Computed values

GGA-PBE gives ordered NaTa₀.₅Nb₀.₅O₃ (P4/mmm) a cell volume per atom of 12.6 Å^3/atom.

GGA-PBE predicts that half-Heusler HfNiSn (F-43m) (under uniaxial strain of -1.5% in the [111] direction) has a cell volume per atom of 18.9 Å^3/atom. In experiments on unstrained HfNiSn (F-43m), the volume is 18.77 Å³/atom (diffraction).

GGA-PBE predicts that PbZnH₄ (P4/mmm) has a cell volume per atom of 11.2 Å^3/atom.

Stillinger-Weber (force field) predicts that ordered Cd₀.₅Hg₀.₅S₀.₅Se₀.₅ (P3m1) has a cell volume per atom of 26.4 Å^3/atom.

GGA-PBEsol gives ordered Ba₀.₅Sr₀.₅HfO₃ (P4/mmm) a cell volume per atom of 14.0 Å^3/atom.

GGA-PBEsol gives Cs2ClBr (P4/mmm) (+3.6% biaxial strain in the (001) plane) a cell volume per atom of 38.0 Å^3/atom.

GGA-PBEsol gives chalcopyrite ZnSnSb₂ a cell volume per atom of 31.1 Å^3/atom.

GGA-PBEsol predicts that GaAlO₃ (Cm) (under uniaxial strain of -0.8% in the [001] direction) has a cell volume per atom of 10.0 Å^3/atom.

PET-OMat-S (machine-learned potential) gives ZrNiSi₂ (P4mm) a cell volume per atom of 15.2 Å^3/atom.

r²SCAN predicts that YInO₃ (R32) has a cell volume per atom of 13.7 Å^3/atom. As measured, YInO3 (P63cm) has a volume of 13.86 Å³/atom (diffraction).

MACE-MPA-0 (machine-learned potential) gives TiCoGe (P-62m) ((0001) plane strained biaxially by +1.5%) a cell volume per atom of 13.9 Å^3/atom.

PBE+U predicts that TlFeHfF₇ (Cmcm) has a cell volume per atom of 15.4 Å^3/atom.

GGA-PBE predicts that emplectite (CuBiS₂) (under uniaxial strain of -1.5% in the [100] direction) has a cell volume per atom of 22.4 Å^3/atom. When unstrained CuBiS2 (Pnma) is measured, the volume is 21.85 Å³/atom (diffraction).

GFN1-xTB (tight binding) gives ordered InP₀.₂As₀.₈ (I-4m2) (under uniaxial strain of -1.5% in the [110] direction) a cell volume per atom of 27.7 Å^3/atom.

GGA-PBEsol predicts that BaAg₂As₂ (I4/mmm) has a cell volume per atom of 22.7 Å^3/atom. Experiment gives it a volume of 23.02 Å³/atom (295 K, diffraction).

MS2 gives VHfCN (P4/mmm) a cell volume per atom of 10.5 Å^3/atom.